First-principles data

| crystal | symmetry | case | method | remark | result | experiment |
|---|---|---|---|---|---|---|
| Ag2CuSn | P3m1 | - | LDA | doubtful | density of states within about 0.4 eV of the Fermi level 0.320 states/eV per atom | - |
| WSSe | P-3m1 | - | PBE+D3(BJ) | - | density 8.770 g/cm³; mean distance to the nearest neighbour 2.452 Å; lattice constant a 3.215 Å; lattice constant c 12.47 Å; mean distance from the W site to its 6 nearest neighbours 2.471 Å | - |
| CdMn2Te3 | P3m1 | +2% uniaxial strain along [0001] | PBEsol | - | magnetic moment 0.0 μB/atom | - |
| zinc telluride (ZnTe) | F-43m | - | GW (G0W0 from PBE) | - | calculated smallest direct gap 1.905 eV | band gap 2.25 eV (cubic, 300 K) |
| CdGa2SnO6 | P-6m2 | - | PBEsol | - | formation energy -1.3 eV/atom | - |
| HfWN2 | Cm | - | r2SCAN | - | density of states within about 0.4 eV of the Fermi level 0.343 states/eV per atom | - |
| Ruddlesden-Popper strontium orthotitanate | I4/mmm | (110) in-plane biaxial strain of -1% | rigid-ion Morse (force field) | - | energy relative to the unstrained cell 2.319 meV/atom; mean in-plane stress, positive in tension -2.736 GPa | - |
| Hg2ClBr3 | - | two-dimensional structure | HSE06 | - | electron affinity 4.1 eV | - |
| Cs5RbF6 | P-3m1 | - | SevenNet-0 (machine-learned potential) | without LO-TO splitting | highest zone-center phonon 208 cm-1 | - |
| MgZnO2 | Cm | (001) in-plane biaxial strain of +0.75% | PBEsol | - | volume 12 Å³/atom | - |
| zirconium dioxide (ZrO2) | P42/nmc | - | SevenNet-l3i5 (machine-learned potential) | - | volume 12 Å³/atom | volume 11.16 Å³/atom (diffraction) |
| CaSnZr2O6 | P4/mmm | - | MS2 | - | calculated band gap 2.8 eV | - |